Simulation summary

We ran revPBE on a neutral S-on-W antisite (next to 5 S and 1 Se) in a sheet of W2MoS5Se (27-atom cell) (remark: doubtful) and found that its CBM depth below vacuum is 4.66 eV.

Measurements on In2Si2O7 (C2/m) find a volume of 11.89 Å³/atom (300 K, diffraction). We ran PBEsol on In2Si2O7 (space group C2/m) and found that its volume is 12.1 Å^3/atom.